According to rVV10, C₆H₈Al₂O₄ [P1̄] (+1% [001] uniaxial strain) (remark: doubtful) has a harmonic average of the effective mass of holes over crystal directions of 1.248 mₑ.
According to GGA-PBEsol, Ni₄Pt₇ [P1̄] (biaxial ε∥ = +2%, (010) plane) has a mean atomic volume of 14 Å^3/atom.
At the DFT-LDA level, Al4CO4 [Cmc21] (+1% uniaxial strain along [001]) shows a calculated smallest direct gap of 3.873 eV.
At the GGA-PBEsol level, Zn₄Rh₄MgLi₃ [Cm] shows an incompressibility of 113 GPa.
At the r²SCAN level, Co2Pd2GaSb [P-6m2] (remark: doubtful: it includes the strain energy of another functional's geometry) shows a formation energy per atom of -0.1 eV atom⁻¹.
According to GGA-PBEsol, BiSbOS2 [Cmc21] has a conduction-band effective mass of 0.61 mₑ.
Experiment gives Mn3Ge (hexagonal kagome, antiferromagnetic, P63/mmc) a bulk modulus of 65.9 GPa (single crystal, 300 K, resonant ultrasound spectroscopy). According to HSE, Mn₃Ge [Pm3̄n] (remark: doubtful) has an incompressibility of 67 GPa.
According to PBEsol+DMFT, Co₄Fe₃Si [I4/mmm] has a maximum dynamically screened moment of a d shell in the paramagnetic state of 2.406 μB and a largest equal-time local magnetic moment of any d shell of 2.674 μB.
According to rVV10, Co₂PdRu₂Mn [P4mm] (constrained to the MnFe₂PdCo₂ lattice) has a net magnetization of 1.1 μ_B/atom.
According to GGA-PBEsol, SnCdAu₂S₄ [Pmn2₁] has a conduction-band effective mass of 0.40 mₑ.
At the DFT-LDA level, Ca₂SbI [P3m1] shows an elastic modulus C11 of 48.29 GPa, an elastic modulus C12 of 19.92 GPa, an elastic modulus C13 of 21.75 GPa, an elastic modulus C33 of 57.55 GPa and an elastic modulus C44 of -1.91 GPa.
In experiments on CdTe (F-43m), the volume is 34.01 Å³/atom (diffraction). According to DFT-LDA, cinnabar CdTe [P3121] has a mean atomic volume of 30 Å^3/atom.
At the GGA-PBEsol level, Cu₆Hf₂C [Fm3̄m] shows a density ρ of 10.71 g/cc, a mean nearest-neighbour distance of 2.177 Å, a lattice parameter a of 7.749 Å and an average first-shell bond length around the Cu site of 2.016 Å.
According to SOGGA11, CrVHfN3 [P3m1] has an electronic density of states near the Fermi level (within about 0.2 eV) of 0.502 states/eV per atom, a near-EF spin polarization of 1.50 % and a maximum site-projected spin moment of 2.231 μB.
At the GGA-PBEsol level, SnHgAg₂S₂Te₂ [Aem2] shows a formation energy per atom of -0.1 eV atom⁻¹.
According to BLYP, Ag2SrSnSe4 [I-42m] has a calculated VBM–CBM gap of 0.0 eV.
When BaSi2 (P-3m1) at ambient pressure is measured, the volume is 25.20 Å³/atom (diffraction). At the HSE level, barium silicide (BaSi₂) [P4₃32] (pressurized to 4.5 GPa) shows a mean atomic volume of 24 Å^3/atom.
According to GGA-PBEsol, Ga₃Hf₂ [Cmcm] (+1.5% [010] uniaxial strain) (remark: doubtful) has an elastic strain energy of 2.043 meV per atom.
At the PBEsol+U+D3 level, BiCuO₂ [P2₁/m] shows a harmonic average of the effective mass of holes over crystal directions of 1.272 mₑ.
According to HSE, CdBaPCl [R3m] has a calculated VBM–CBM gap of 2.0 eV.
According to SOGGA, Ni₃PtS₆ [R32] (remark: doubtful: it includes the strain energy of another functional's geometry) has a formation energy per atom of -0.4 eV atom⁻¹.
At the r²SCAN level, CoIr₉Ru₂ [P4/mmm] (biaxial ε∥ = +1%, (100) plane) (remark: doubtful) shows a net magnetization of 0.2 μ_B/atom.
According to LDA (VWN), Mn4Fe2GaSn [Pmmm] has an electronic density of states near the Fermi level (within about 0.2 eV) of 0.957 states/eV per atom, a near-EF spin polarization of 23.16 % and a maximum site-projected spin moment of 2.135 μB.
At the HSE level, CuNbS3 [R-3] shows a calculated smallest direct gap of 0.972 eV and a median optical transition energy E_med of 1.997 eV.